First-principles data

When CoSb2O6 (P42/mnm) is measured, the ordered moment is 3.3 μB (powder, for Co, neutron diffraction). Within BLYP, cobalt(II) antimonate (space group P4₂/mnm) is found to have a m_spin(Co) of 2.50 μ_B. In experiments on ZnCO3 (R-3c), the volume is 9.39 Å³/atom (diffraction). Within HSE06 hybrid DFT, smithsonite (zinc(II) carbonate) (space group R3̄c) is found to have a mean atomic volume of 9.5 A^3/atom. As measured, BaZrO3 (Pm-3m) has a volume of 14.73 Å³/atom (diffraction). Within vdW-DF3-opt2, cubic barium zirconium oxide (space group Pm3̄m) is found to have a mean atomic volume of 14.8 A^3/atom. half-Heusler TiCoSb (space group F-43m) was studied in vdW-DF3-opt2, where its E_form equals -0.67 eV atom⁻¹. indium trihydroxide (space group R3̄) was studied in optB88-vdW, where its mean atomic volume equals 9.2 A^3/atom. Experiment gives AgAsSe2 (R-3m) a = 3.915, c = 20.376 Å (diffraction). Within revPBE, AgAsSe₂ (space group R3̄m) is found to have a lattice parameter along the a axis of 3.944 Å and a lattice parameter c of 19.979 Å. When PdTe2 (P-3m1) is measured, the volume is 23.90 Å³/atom (113 K, diffraction). merenskyite (palladium ditelluride) was studied in optB86b-vdW, where its mean atomic volume equals 24.6 A^3/atom. As measured, Pd3P2S8 (P-3m1) has a = 6.836, c = 7.239 Å (diffraction). palladium thiophosphate (space group P3̄m1) was studied in vdW-DF3-opt2, where its lattice parameter along the a axis equals 6.834 Å and its lattice parameter c equals 7.297 Å. When PbO2 (P42/mnm) is measured, the volume is 13.88 Å³/atom (diffraction). beta-plumbic oxide was studied in r²SCAN+D4, where its mean atomic volume equals 14.0 A^3/atom. Within vdW-DF-cx, caesium antimony bromide (space group P3̄m1) is found to have an E_form of -1.23 eV atom⁻¹. When MnB4 (P21/c) is measured, the bulk modulus is 254 GPa (monoclinic, Peierls-distorted, synchrotron powder X-ray diffraction in diamond anvil cell). manganese tetraboride (space group P2₁/c) was studied in B3LYP, where its bulk elastic modulus equals 268 GPa. Within RPBE, C1b MnNiSb is found to have an E_form of -0.23 eV atom⁻¹. In the lab, PbS (Fm-3m) shows a bulk modulus of 52.9 GPa. B1 lead monosulfide was studied in r2SCAN meta-GGA, where its bulk elastic modulus equals 58 GPa. Within optB86b-vdW, CsDyZnTe₃ (space group Cmcm) is found to have an E_form of -1.12 eV atom⁻¹. In experiments on CeCu2Si2 (I4/mmm), the bulk modulus is 110 GPa. Within r²SCAN+rVV10, CeCu₂Si₂ (space group I4/mmm) is found to have a bulk elastic modulus of 117 GPa. Within SCAN, In₄(P₂S₆)₃ (space group P2₁/c) is found to have a lattice parameter along the a axis of 7.016 Å, a unit-cell parameter b of 10.577 Å, a lattice parameter c of 18.334 Å and a β of 106.94 °.